At the WC level, C2 Si1 Zr1 (space group R3m) shows a calculated electronic band gap of 0.73 eV.
According to GLLB-SC, C2 Si1 Ti1 (space group R3m) has a calculated electronic band gap of 2.34 eV.
At the MS1 level, Se1 Zr2 (space group Cmcm) shows a calculated electronic band gap of 0.00 eV.
According to LDA, Ag1 C1 N1 O1 (space group Cmcm) (remark: doubtful: it relaxed to a cell whose proportions differ from the given one's by over 8%) has a calculated electronic band gap of 1.87 eV. In the lab, it shows an optical gap of 4.0 eV (optical).
According to DD-RSH-CAM, F2 O3 Sr4 (space group C2/m) has a calculated electronic band gap of 7.09 eV.
According to DD-RSH-CAM, Sr2PtSe (space group P4/mmm) has a calculated electronic band gap of 1.95 eV.
According to HSE06, Sr6Al4AsP7 (space group P1) has a calculated electronic band gap of 1.99 eV.
According to HISS, TiRhZn (space group P4mm) has a calculated electronic band gap of 0.00 eV.
At the HSE06 level, Ag1 Al1 Se2 (space group P-4m2) shows a calculated electronic band gap of 1.84 eV. Experiment gives Ag1 Al1 Se2 (I-42d) a band gap of 2.55 eV.
According to MN15, InGaBP3 (space group P3m1) (+0.5% biaxial strain in the (0001) plane) has a calculated electronic band gap of 2.49 eV.
According to HSE06, Al1 B2 P3 (space group P3m1) (constrained to the AlB$_{2}$As$_{3}$ lattice) has a calculated electronic band gap of 1.45 eV.
According to HISS, As1 In2 O8 Ta1 (space group Cmmm) (constrained to the Ga$_{2}$TaAsO$_{8}$ lattice) has a calculated electronic band gap of 4.59 eV.
At the HSE06 level, Al2SbAs (space group P4/mmm) (+1.2% uniaxial strain along [110]) shows a calculated electronic band gap of 0.00 eV.
According to HSE06, Pb2 Y1 (space group Cmcm) ((100) in-plane biaxial strain of +0.75%) has a calculated electronic band gap of 0.00 eV.
According to HISS, Sc2SnSb (space group R-3m) (on the lattice of Sc2SnAs) has a calculated electronic band gap of 0.00 eV.
According to r2SCAN, CrAu3 (space group Pm-3m) (on the lattice of CrIr3) has a calculated electronic band gap of 0.00 eV.
At the LDA level, CsKGe2F6 (space group Pm) shows a calculated electronic band gap of 3.07 eV.
According to HSE06, Al1 In1 K2 O4 (space group P2/m) has a calculated electronic band gap of 4.40 eV.
According to AM05, Hf1 O4 Sn1 (space group I-4m2) has a calculated electronic band gap of 3.26 eV.
At the TPSSh level, Li2RbPS4 (space group I-42m) shows a calculated electronic band gap of 3.41 eV.
According to HSE06, O7 Si2 Sr1 Ti1 (space group Cmcm) has a calculated electronic band gap of 5.82 eV.
At the AM05 level, Pb3 Sn1 Te4 (space group C2/m) shows a calculated electronic band gap of 0.45 eV.
At the mBJ level, Ba1 C1 O3 (space group Ama2) shows a calculated electronic band gap of 6.45 eV.
At the DD-RSH-CAM level, Ca3 Mg1 O4 (space group Cmmm) (-1.6% uniaxial strain parallel to [001]) shows a calculated electronic band gap of 7.38 eV.
According to PBEsol+DMFT, TaNbN2 (space group P-62m) has a calculated electronic band gap of 0.00 eV.
According to HSE06+D3(BJ), rhombohedral Sb$_{2}$Te$_{3}$ (space group R-3m) (applied [11-20]–[0001] shear of +2.4%) has a calculated electronic band gap of 0.17 eV. Experimentally, unstrained Sb2Te3 (rhombohedral tetradymite-type, R-3m) has a band gap of 0.26 eV (4.2 K, tunnelling spectroscopy).
At the PBEsol level, Ga1 La1 Sn1 Y1 (space group Amm2) (constrained to the LaYGaAl lattice) shows a calculated electronic band gap of 0.00 eV.
According to HSE06, Cs1 Rb3 S2 (space group P-4m2) has a calculated electronic band gap of 2.77 eV.
According to r²SCAN+D3(BJ), Ba2 Br1 In1 O3 (space group P4/nmm) has a calculated electronic band gap of 2.59 eV.
At the HSE06 level, Ag1 B1 C4 N4 (space group P-43m) (-2% uniaxial strain parallel to [001]) shows a calculated electronic band gap of 5.93 eV.
According to GW (G0W0@HSE06), GaPbIO6 (space group P312) has a calculated electronic band gap of 4.46 eV.
At the HSE06 level, Au1 Br7 Pb1 Sn1 (space group P1) shows a calculated electronic band gap of 1.71 eV.